Simulation summary

Au2 In2 O3 Te3 (C2, no. 5) was studied in DFT-PBE, where its DOS within ~0.2 eV of E$_{F}$ equals 0.194 states/eV per atom.
Sb2SeTe2 (R3m) (+1.6% biaxial strain in the (0001) plane, other dimensions held) was studied in r²SCAN+rVV10, where its computed lowest direct band-gap energy E$_{dir}$ equals 0.269 eV. Measurements on unstrained Sb2SeTe2 (R-3m) find a band gap of 0.34 eV (296 K, optical transmission).
Within PET-MAD-S 1.6+D3(BJ) (machine-learned potential), LiInF4 (R-3m) is found to have a lowest zone-centre optic mode frequency (negative when imaginary) of -102.7 cm^-1.
Pd1 S2 (Pa$\bar{3}$, no. 205) (with the lattice vectors of PdSe$_{2}$) was studied in SevenNet-0 (machine-learned potential), where its C$_{11}$ equals -136.3 GPa, its C$_{12}$ equals 152.8 GPa and its C$_{44}$ equals 8.84 GPa.
Co1 Ge2 Ni3 Si2 (Pmm2, no. 25) was studied in DFT-PBEsol, where its volume per atom equals 12 Å³/atom.
Within optB86b-vdW, a sheet of Mo1 Se4 W1 (biaxial in-plane strain ε = -1.6%) (remark: doubtful) is found to have an electron band mass of 0.68 m₀.
Cd1 O3 Sn1 (Pnma, no. 62) was studied in DFT (r2SCAN), where its volume per atom equals 12 Å³/atom.
A sheet of GeP (+2.25% biaxial strain in its plane) was studied in DFT (LDA), where its computed lowest direct band-gap energy E$_{dir}$ equals 1.647 eV.
Within DFT (LDA), Mo2 Se3 Te1 (P$\bar{3}$m1, no. 164) (remark: doubtful: it includes the strain energy of another functional's geometry) is found to have an energy relative to the P3m1 ordering with 6% unlike pairs of 1.785 meV atom⁻¹.
Ba2 F2 Fe2 O1 S2 (I4/mmm, no. 139) (uniaxially strained by -3.6% along [001]) was studied in DFT-PBEsol, where its lattice parameter along the a axis equals 4.080 Å, its cell parameter along the c axis equals 18.41 Å, its density ρ equals 5.465 g/cc, its avg. NN distance r$_{NN}$ equals 2.399 Å, its shortest bond length from S to its first coordination sphere equals 2.570 Å and its largest S–ligand distance in the first coordination shell equals 2.570 Å. In the lab, unstrained Ba2 F2 Fe2 O1 S2 (I4/mmm) shows a = 4.124, c = 19.088 Å.
Pt3 W1 (I4/mmm, no. 139) (biaxially strained by -0.75% in the (001) plane) was studied in DFT-PBE (remark: without LO-TO splitting), where its highest optical phonon frequency at Γ equals 183 cm^-1.
F2 I2 Pb1 Sr1 (R$\bar{3}$m, no. 166) was studied in PBE+D3, where its hole effective mass (harmonic mean over directions) equals 1.336 m₀.
Within GW (G₀W₀@LDA), Cu2 O1 (Pn$\bar{3}$m, no. 224) (uniaxially strained by +2% along [110]) is found to have a computed band gap of 1.3 eV. Experimentally, unstrained Cu2 O1 (cuprite, Pn-3m) has a band gap of 2.2 eV.
NiW2 (Fm-3m) was studied in DFT-PBE, where its volume per atom equals 16 Å³/atom.
Within DFT (LDA), Hf3 O8 Zr1 (P$\bar{4}$m2, no. 115) (biaxially strained by +1.6% in the (110) plane) is found to have a computed band gap of 4.2 eV.
A sheet of WAsBr (+0.5% biaxial strain in its plane) was studied in rev-vdW-DF2 (remark: doubtful), where its E$_{vac}$ − E$_{VBM}$ equals 5.8 eV.
Within PBE+D3(BJ), Ge1 S5 Se5 Sn4 (P3m1, no. 156) is found to have a lattice parameter along the a axis of 3.705 Å, a cell parameter along the c axis of 29.35 Å, a density ρ of 5.249 g/cc, an avg. NN distance r$_{NN}$ of 2.616 Å, a shortest bond length from S to its first coordination sphere of 2.517 Å and a largest S–ligand distance in the first coordination shell of 2.597 Å.
Within DFT (r2SCAN), W3Mo2N5 (Cm) (+0.5% biaxial strain in the (100) plane) is found to have a volume per atom of 10 Å³/atom.
Hf1 O8 Si2 Ta1 (C2/m, no. 12) was studied in DFT (r2SCAN), where its DOS within ~0.4 eV of E$_{F}$ equals 0.085 states/eV per atom.
Within SevenNet-0 (machine-learned potential), Co3 Ge1 Pd1 Si1 (Pm, no. 6) is found to have a bulk elastic modulus of 175 GPa.
Within DFT (r2SCAN), Al2 Ga2 O8 Sn1 (C2/m, no. 12) (+2% biaxial strain in (100), no Poisson relaxation) is found to have an avg. NN distance r$_{NN}$ of 1.862 Å, a shortest bond length from Ga to its first coordination sphere of 1.950 Å and a largest Ga–ligand distance in the first coordination shell of 2.108 Å.
Bi2Sb (C2/m) was studied in MACE-MPA-0 (machine-learned potential), where its lowest zone-centre optic mode frequency (negative when imaginary) equals 36.86 cm^-1.
Within PET-MAD-S 1.6 (machine-learned potential), C1 Ge2 (Imma, no. 74) is found to have a volume per atom of 15 Å³/atom.
Within MACE-MPA-0 (machine-learned potential), PdPt5GeSi5 (Pm) is found to have a lowest zone-centre optic mode frequency (negative when imaginary) of 61.61 cm^-1.
Within r²SCAN+rVV10, Br2 Mn1 (C2/m, no. 12) (at 1.5 GPa) is found to have a highest spin moment of any atom of 4.481 Bohr magnetons. In the lab, Br2 Mn1 (CdI2 type, P-3m1) at ambient pressure shows an ordered moment of 5 μB (for Mn).
Within bond-order (force field), Te1 Zn1 (F$\bar{4}$3m, no. 216) (biaxially strained by +2% in the (001) plane) is found to have a strain-induced change in total energy of 4.162 meV atom⁻¹ and a mean biaxial stress (tension positive) of 1.157 GPa.
Co3 Ga1 Ge1 Mn3 (P4mm, no. 99) (uniaxially strained by -1% along [001]) was studied in DFT-PBEsol, where its DOS within ~0.2 eV of E$_{F}$ equals 0.875 states/eV per atom, its near-E$_{F}$ spin polarization equals 6.48 %, its highest spin moment of any atom equals 2.236 Bohr magnetons, its strain-induced change in total energy equals 0.144 meV atom⁻¹ and its uniaxial stress (tension positive) equals -0.337 GPa.
Within DFT-PBE, Bi1 Ga1 In2 Se6 (R3, no. 146) (shear strain of +5.4% between the [11$\bar{2}$0] and [0001] directions) is found to have an electron band mass of 0.24 m₀.
Al2 La1 O6 Sc1 (P4/mmm, no. 123) was studied in GW (G₀W₀@PBE), where its computed lowest direct band-gap energy E$_{dir}$ equals 4.323 eV.
Within r²SCAN+rVV10, CuO4I (I-42m) is found to have a computed band gap of 0.0 eV.
Ni2 O13 Pb4 W2 (Imm2, no. 44) was studied in PBE+U, where its heat of formation equals -1.7 eV atom⁻¹.
Ga1 O8 Sc3 Zn2 (R$\bar{3}$m, no. 166) was studied in MACE-MPA-0 (machine-learned potential), where its G$_{Hill}$ equals 70.01 GPa, its modulus of elasticity (Hill average) equals 183.6 GPa, its C$_{11}$ equals 273.4 GPa, its C$_{12}$ equals 118.0 GPa, its C$_{13}$ equals 102.7 GPa and its C$_{33}$ equals 267.2 GPa.